First-principles data

Calculations on triclinic ordered PbTe0.2Se0.8 in P-1 with PBEsol yield a volume of 29.3 Å³/atom.
With PBEsol, we obtain for monoclinic MgTl2SiTe3Se in Cm a volume of 29.2 Å³/atom.
With PBEsol, we obtain for TaNbAu2 in Cmm2 a volume of 17.3 Å³/atom.
Calculations on monoclinic Mg2ZrO4 in C2/m with rigid-ion Morse (force field) yield a volume of 12.6 Å³/atom.
With r2SCAN+D3(BJ), we obtain for PdAl3 in Pnma a volume of 16.0 Å³/atom.
Calculations on orthorhombic SrSnO3 in Cmcm with SevenNet-l3i5 (machine-learned potential) yield a volume of 13.8 Å³/atom. When SrSnO3 (Pnma) is measured, the volume is 13.13 Å³/atom (diffraction).
Calculations on orthorhombic Y4BSe2S in Cmmm with LDA yield a volume of 21.1 Å³/atom.
With PBEsol, we obtain for monoclinic IrSbAs in P21/c a volume of 19.6 Å³/atom.